Simulation summary

Formula, Space group, System, Functional, Result, lab value
NaZnP, "P4/nmm, tetragonal", -, "an independent-particle absorption spectrum (r2SCAN+rVV10, shifted to HSE06's gap)", birefringence value (Δn) at λ = 589 nm 0.228; refractive index at 589 nm 3.10; computed absorption onset relative to the band gap 0.53 eV, -
CsCuCdI6, "P2, monoclinic", -, "an independent-particle absorption spectrum (r2SCAN+rVV10, shifted to HSE06's gap)", birefringence value (Δn) at λ = 589 nm 0.330; computed absorption onset relative to the band gap 0.03 eV, -
Si2P6O3F2, "P2, monoclinic", -, "an independent-particle absorption spectrum (r2SCAN+rVV10, shifted to HSE06's gap)", birefringence value (Δn) at λ = 589 nm 0.634; refractive index at 589 nm 2.20; computed absorption onset relative to the band gap 0.00 eV, -
KCa4Ta3S12, "I-42d, tetragonal", -, "an independent-particle absorption spectrum (r2SCAN, shifted to HSE06's gap)", birefringence value (Δn) at λ = 589 nm 0.063; refractive index at 589 nm 2.35; computed absorption onset relative to the band gap 0.05 eV, -
sulvanite-type copper tantalum sulfide, -, -, "an independent-particle absorption spectrum (r2SCAN, shifted to HSE06's gap)", birefringence value (Δn) at λ = 589 nm 0.000; refractive index at 589 nm 2.62; computed absorption onset relative to the band gap 0.53 eV, "Cu3TaS4 (P-43m): refractive index 2.19 (film, at 852 nm, optical interference fringes)"
BiSBr, Pnma, "gap: own, wavelength: 589, thickness: 500", PBE+D3, birefringence value (Δn) at λ = 589 nm 0.503, -
cesium trifluoride (CsF3), "Cmcm, orthorhombic", -, "an independent-particle absorption spectrum (r2SCAN, shifted to HSE06's gap)", birefringence value (Δn) at λ = 589 nm 0.898; refractive index at 589 nm 1.84; computed absorption onset relative to the band gap 0.03 eV, -
α-germanium nitride, -, -, "an independent-particle absorption spectrum (r2SCAN, shifted to HSE06's gap)", birefringence value (Δn) at λ = 589 nm 0.008; refractive index at 589 nm 2.14; computed absorption onset relative to the band gap 0.56 eV, Ge3N4 (Fd-3m): refractive index 2.4 (Brillouin scattering combined with laser ultrasonics)
wurtzite ZnO, P63mc, -, "an independent-particle absorption spectrum (r2SCAN, shifted to HSE06's gap)", birefringence value (Δn) at λ = 589 nm 0.004; refractive index at 589 nm 2.05; computed absorption onset relative to the band gap 0.01 eV, "size of the birefringence 0.016 (zincite, at 589 nm, uniaxial positive), refractive index 2.013 (zincite, at 589 nm)"
CsTaN2, I-42d, -, "an independent-particle absorption spectrum (r2SCAN+rVV10, shifted to HSE06's gap)", birefringence value (Δn) at λ = 589 nm 0.009; refractive index at 589 nm 2.48; computed absorption onset relative to the band gap 0.08 eV, -
LiMoAsO6, "R3, rhombohedral", -, "an independent-particle absorption spectrum (r2SCAN, shifted to HSE06's gap)", birefringence value (Δn) at λ = 589 nm 0.003; refractive index at 589 nm 2.57; computed absorption onset relative to the band gap 0.53 eV, -
Na3TlF6, "R3, rhombohedral", "gap: own, wavelength: 589, thickness: 500", DFT (r2SCAN), birefringence value (Δn) at λ = 589 nm 0.008; Abbe number Vd 29.8, -
SnS, P63mc, "gap: own, wavelength: 589, thickness: 500", r2SCAN+rVV10, birefringence value (Δn) at λ = 589 nm 0.354, -
K2CuAs, "Cmcm, orthorhombic", -, "an independent-particle absorption spectrum (r2SCAN+rVV10, shifted to HSE06's gap)", birefringence value (Δn) at λ = 589 nm 0.716; refractive index at 589 nm 2.92; computed absorption onset relative to the band gap 0.40 eV, -
CsAgO2, Cmcm, -, "an independent-particle absorption spectrum (r2SCAN+rVV10, shifted to HSE06's gap)", birefringence value (Δn) at λ = 589 nm 0.703; refractive index at 589 nm 2.09; computed absorption onset relative to the band gap 0.34 eV, -
K2CuGaP2, Pnma, -, "an independent-particle absorption spectrum (r2SCAN+rVV10, shifted to HSE06's gap)", birefringence value (Δn) at λ = 589 nm 1.767; refractive index at 589 nm 3.54; computed absorption onset relative to the band gap 0.61 eV, -
Si2(CN2)N2, "Aea2, orthorhombic", -, "an independent-particle absorption spectrum (r2SCAN+rVV10, shifted to HSE06's gap)", birefringence value (Δn) at λ = 589 nm 0.489; refractive index at 589 nm 1.86; computed absorption onset relative to the band gap 0.26 eV, -
Li2CaTeI2, R3m, -, "an independent-particle absorption spectrum (r2SCAN+rVV10, shifted to HSE06's gap)", birefringence value (Δn) at λ = 589 nm 0.038; refractive index at 589 nm 2.10; computed absorption onset relative to the band gap 0.58 eV, -
RbBr2F, "P4/mmm, tetragonal", -, "an independent-particle absorption spectrum (r2SCAN, shifted to HSE06's gap)", birefringence value (Δn) at λ = 589 nm 0.966; refractive index at 589 nm 1.92; computed absorption onset relative to the band gap 1.17 eV, -
K4ZnP2, R-3m, -, "an independent-particle absorption spectrum (r2SCAN+rVV10, shifted to HSE06's gap)", birefringence value (Δn) at λ = 589 nm 0.752; refractive index at 589 nm 2.53; computed absorption onset relative to the band gap 0.79 eV, -
ZnSn4O2(BO3)2, "P-4, tetragonal", -, "an independent-particle absorption spectrum (r2SCAN, shifted to HSE06's gap)", birefringence value (Δn) at λ = 589 nm 0.114; refractive index at 589 nm 2.15; computed absorption onset relative to the band gap 0.35 eV, -
sodium carbide (Na2C2), "I41/acd, tetragonal", -, "an independent-particle absorption spectrum (r2SCAN, shifted to HSE06's gap)", birefringence value (Δn) at λ = 589 nm 0.116; refractive index at 589 nm 1.66; computed absorption onset relative to the band gap 0.49 eV, -
ordered Sn1.5Si0.5SF3, "P31m, trigonal", -, "an independent-particle absorption spectrum (r2SCAN+rVV10, shifted to HSE06's gap)", birefringence value (Δn) at λ = 589 nm 0.217; refractive index at 589 nm 2.58; computed absorption onset relative to the band gap 0.41 eV, -
SrZn3ZrN4, "P42/m, tetragonal", -, "an independent-particle absorption spectrum (r2SCAN, shifted to HSE06's gap)", birefringence value (Δn) at λ = 589 nm 0.092; refractive index at 589 nm 2.63; computed absorption onset relative to the band gap 0.18 eV, -
barium dititanate (BaTi2O5), "C2/m, monoclinic", -, "an independent-particle absorption spectrum (r2SCAN, shifted to HSE06's gap)", birefringence value (Δn) at λ = 589 nm 0.046; refractive index at 589 nm 2.25; computed absorption onset relative to the band gap 0.59 eV, -
MgSn4O2(BO3)2, P-4, -, "an independent-particle absorption spectrum (r2SCAN, shifted to HSE06's gap)", birefringence value (Δn) at λ = 589 nm 0.109; refractive index at 589 nm 2.14; computed absorption onset relative to the band gap 0.35 eV, -
niobium oxide dichloride (NbOCl2), "Pmn21, orthorhombic", -, "an independent-particle absorption spectrum (r2SCAN+rVV10, shifted to HSE06's gap)", birefringence value (Δn) at λ = 589 nm 0.729; refractive index at 589 nm 2.46; computed absorption onset relative to the band gap 0.21 eV, -
SnF3, "Fm-3m, cubic", -, "an independent-particle absorption spectrum (r2SCAN, shifted to HSE06's gap)", birefringence value (Δn) at λ = 589 nm 0.000; refractive index at 589 nm 1.58; computed absorption onset relative to the band gap 0.56 eV, -
BaGe2S5, "Fd-3m, cubic", -, "an independent-particle absorption spectrum (r2SCAN+rVV10, shifted to HSE06's gap)", birefringence value (Δn) at λ = 589 nm 0.000, -
CsCdSb, P63/mmc, -, "an independent-particle absorption spectrum (r2SCAN+rVV10, shifted to HSE06's gap)", birefringence value (Δn) at λ = 589 nm 0.938; refractive index at 589 nm 3.18; computed absorption onset relative to the band gap 0.01 eV, -
In2Te5(I), Cc, -, "an independent-particle absorption spectrum (r2SCAN+rVV10, shifted to HSE06's gap)", birefringence value (Δn) at λ = 589 nm 2.006; refractive index at 589 nm 4.95; computed absorption onset relative to the band gap 0.36 eV, -
ScSBr, "Pmmn, orthorhombic", -, "an independent-particle absorption spectrum (r2SCAN, shifted to HSE06's gap)", birefringence value (Δn) at λ = 589 nm 0.218; refractive index at 589 nm 2.35; computed absorption onset relative to the band gap 0.18 eV, -